Simulation summary

We ran r²SCAN on CoCu3Al6 in P3m1, no. 156 and found that its lattice constant a is 4.079 Å, its lattice constant c is 9.825 Å, its density is 4.825 g/cm³ and its mean distance to the nearest neighbour is 2.419 Å.

We ran r²SCAN on TlC4O2F2 in P-1 (+0.75% uniaxial strain along [010]) and found that its lattice constant a is 3.643 Å, its lattice constant b is 6.834 Å, its lattice constant c is 10.15 Å, its density is 4.449 g/cm³, its mean distance to the nearest neighbour is 1.484 Å and its shortest distance from Tl to its first shell of neighbours is 2.782 Å. When TlC4O2F2 (P-1) is measured, a = 3.718, b = 6.76, c = 10.202 Å (293 K, X-ray diffraction, on the paper's own axes).

When Tl2Te in P-3m1, no. 164 (+3% (0001) biaxial strain) is calculated with HSE06 (remark: doubtful: two programs disagree under PBEsol), the lattice constant a is 4.958 Å.

When Mg2Au3Ag4 in C2/m (at 10 GPa) is calculated with r²SCAN, the lattice constant a is 9.138 Å, the lattice constant b is 3.987 Å, the lattice constant c is 8.469 Å, the density is 12.30 g/cm³, the mean distance to the nearest neighbour is 2.777 Å and the shortest distance from Au to its first shell of neighbours is 2.761 Å.

When Ruddlesden-Popper Ca3Ti2O7 (-0.75% (001) biaxial strain) is calculated with r²SCAN, the lattice constant a is 19.32 Å, the lattice constant b is 5.375 Å, the lattice constant c is 5.492 Å, the density is 3.820 g/cm³, the mean distance to the nearest neighbour is 2.027 Å and the shortest distance from O to its first shell of neighbours is 1.930 Å. In the lab, Ca3Ti2O7 (Cmc21) shows a = 19.528 Å (single crystal, 300 K, synchrotron X-ray scattering, on the paper's own axes). In the lab, unstrained Ca3Ti2O7 (Cmc21) shows a density of 3.75 g/cm³ (annealed at 1200 C).

When Ca2Ni6SnC in R-3m, no. 166 is calculated with r²SCAN, the lattice constant a is 5.345 Å, the lattice constant c is 18.19 Å, the density is 6.232 g/cm³, the mean distance to the nearest neighbour is 2.147 Å, the shortest distance from C to its first shell of neighbours is 1.883 Å and the longest distance from C to its first shell of neighbours is 1.883 Å.

We ran r2SCAN+D3(BJ) on γ-nitrogen (N) and found that its lattice constant a is 3.904 Å and its density is 1.220 g/cm³. As measured, N2 (solid) has a density of 1.026 g/cm³ (solid).

We ran r²SCAN on MoZrTi2O8 in P422, no. 89 (P = 4.5 GPa) and found that its lattice constant a is 4.971 Å, its lattice constant c is 4.858 Å, its density is 5.684 g/cm³, its mean distance to the nearest neighbour is 1.930 Å, its shortest distance from O to its first shell of neighbours is 1.886 Å and its longest distance from O to its first shell of neighbours is 1.886 Å.

When zeta′-Au5Sn (-3% (11-20) biaxial strain) is calculated with r²SCAN, the lattice constant a is 5.092 Å, the lattice constant c is 14.10 Å, the density is 16.70 g/cm³, the mean distance to the nearest neighbour is 2.869 Å, the shortest distance from Sn to its first shell of neighbours is 2.876 Å and the longest distance from Sn to its first shell of neighbours is 3.138 Å. Experiment gives unstrained Au5Sn (ζ', R32) a density of 16300 kg/m³. Experiment gives unstrained Au5Sn (R32) a = 5.092, c = 14.333 Å (diffraction).

We ran HSE06+D3 on PF3 in Ama2 and found that its lattice constant a is 8.017 Å, its lattice constant b is 8.134 Å, its lattice constant c is 4.471 Å, its density is 2.004 g/cm³, its mean distance to the nearest neighbour is 1.576 Å and its shortest distance from P to its first shell of neighbours is 1.575 Å.

We ran r²SCAN on PtAu5 in P-62m, no. 189 (-3% uniaxial strain parallel to [1-100]) and found that its lattice constant a is 4.872 Å, its lattice constant c is 4.873 Å, its density is 19.15 g/cm³, its mean distance to the nearest neighbour is 2.772 Å, its shortest distance from Au to its first shell of neighbours is 2.746 Å and its longest distance from Au to its first shell of neighbours is 2.952 Å.

We ran r²SCAN on Co6Mg3Al2Si in Immm, no. 71 (P = 3 GPa) and found that its lattice constant a is 4.031 Å, its lattice constant b is 5.704 Å, its lattice constant c is 12.09 Å, its density is 6.078 g/cm³, its mean distance to the nearest neighbour is 2.434 Å and its shortest distance from Mg to its first shell of neighbours is 2.447 Å.